Calculated properties

We ran r2SCAN+D3(BJ) on the (100) surface of Sr2TiO3F2 (space group P4/nmm) (7.5 Å film) and found that its ionisation energy is 5.9 eV. We ran HSE06+D3 on a free-standing 2D crystal of WMoSe2Te2 (space group C2/m, No. 12) (1 ML) (remark: doubtful) and found that its ionisation energy is 5.8 eV. When a free-standing 2D crystal of RhBr3 (space group C2/m, No. 12) (1 ML) is calculated with rVV10, the ionisation energy is 6.2 eV. When the (100) surface of Cs3ReO4 (space group I-42m) (10.1 Å film) is calculated with r2SCAN, the ionisation energy is 3.0 eV. We ran HISS on a (010)-oriented ScBi2S4Cl surface (space group C2/m, No. 12) (3.9 Å slab) and found that its ionisation energy is 7.7 eV. When a (010)-oriented Mg5SSe4 surface (space group Immm, No. 71) (10.8 Å slab) is calculated with rVV10, the ionisation energy is 5.3 eV. We ran HSE06 on a (001)-oriented K2OsBr6 surface (space group C2/m, No. 12) (11.9 Å slab) and found that its ionisation energy is 6.0 eV. When a (10-10)-oriented RbLi2SbBr6 surface (space group R-3, No. 148) (7.9 Å slab) is calculated with EV93, the ionisation energy is 6.0 eV. We ran HSE12s on a neutral S antisite on the Te site (next to 2 Mo and 1 W) in a sheet of WMoS2Te2 (simulation box of 36 atoms) (remark: doubtful) and found that its ionisation energy is 4.8 eV. We ran LDA on a (110)-oriented half-Heusler ScNiBi surface (4.4 Å slab) and found that its ionisation energy is 4.1 eV. We ran HSE06 on a (100)-oriented ZnSe surface (space group Pmmn, No. 59) (8.0 Å slab) and found that its ionisation energy is 6.5 eV. Experiment gives ZnSe (F-43m) an ionisation energy of 6.82 eV (vacuum-cleaved surface). When a (010)-oriented Sr3Cu2O5 surface (space group Immm, No. 71) (7.8 Å slab) is calculated with vdW-DF-cx, the ionisation energy is 3.5 eV. We ran PBEsol on a (100)-oriented BiAlO3 surface (space group Pnma, No. 62) (5.4 Å slab) and found that its ionisation energy is 5.3 eV. When the (11-20) surface of BaNiF6 (space group R-3m) (7.3 Å film) is calculated with HISS+SOC, the ionisation energy is 11.5 eV. We ran HSE06 on the (010) surface of FrLi2As (space group Pmmn) (7.0 Å film) and found that its ionisation energy is 3.0 eV. When the (010) surface of YMoN3 (space group P21/m) (3.6 Å film) is calculated with HISS, the ionisation energy is 5.2 eV. When a (11-20)-oriented Cs2Y2S3Te surface (space group P3m1, No. 156) (6.2 Å slab) is calculated with PBEsol, the ionisation energy is 3.7 eV. We ran PBEsol on a (100)-oriented Y4CSn2 surface (space group I4/mmm, No. 139) (4.7 Å slab) and found that its ionisation energy is 3.0 eV. We ran r2SCAN on a free-standing 2D crystal of Li2TeI6 and found that its ionisation energy is 6.6 eV. We ran HSE06 on a neutral vacant S site (next to 1 Cr and 2 In) in a sheet of InCrS3 (simulation box of 20 atoms) (remark: doubtful) and found that its ionisation energy is 6.5 eV. We ran SG4 on the (11-20) surface of RaGaAs (space group P3m1) (13.1 Å film) and found that its ionisation energy is 2.8 eV. When a (0001)-oriented Ca3InN3 surface (space group P63/m, No. 176) (10.0 Å slab) is calculated with PBEsol, the ionisation energy is 4.1 eV. We ran LDA on a free-standing 2D crystal of Ge2SSe (space group Pmc21, No. 26) (2-layer-thick film) (remark: doubtful) and found that its ionisation energy is 4.7 eV. Measurements on Ge2SSe (alloy, Pnma) find an ionisation energy of 5.6 eV (XPS). We ran r2SCAN on a (110)-oriented CdHg2Te3 surface (space group F222, No. 22) (6.0 Å slab) and found that its ionisation energy is 5.4 eV. When a (100)-oriented Fr4OCl2 surface (space group I4/mmm, No. 139) (8.7 Å slab) is calculated with r2SCAN+D4, the ionisation energy is 1.9 eV. We ran BLYP on a (100)-oriented LaCoN3 surface (space group P-1, No. 2) (12.1 Å slab) and found that its ionisation energy is 2.4 eV. When a (11-20)-oriented SnGe4SSe4 surface (space group R3m, No. 160) (7.9 Å slab) is calculated with r2SCAN, the ionisation energy is 5.1 eV. When a neutral Nb antisite on the Mo site (site 2 of 2) in a sheet of NbMo2Se6 (simulation box of 27 atoms) is calculated with HSE06+SOC (remark: doubtful), the ionisation energy is 5.7 eV. We ran HSE06 on a (11-20)-oriented Al2PSb surface (space group R3m, No. 160) (6.2 Å slab) and found that its ionisation energy is 5.5 eV. We ran HISS on a (001)-oriented CuCo2As2O8 surface (space group P-1, No. 2) (18.7 Å slab) and found that its ionisation energy is 9.0 eV. We ran HSE06 on the (100) surface of MgHg2Zn2Te5 (space group Imm2) (8.9 Å film) and found that its ionisation energy is 5.5 eV. We ran HSE06 on the (010) surface of In2AlNP2 (space group Imm2) (5.9 Å film) and found that its ionisation energy is 4.7 eV.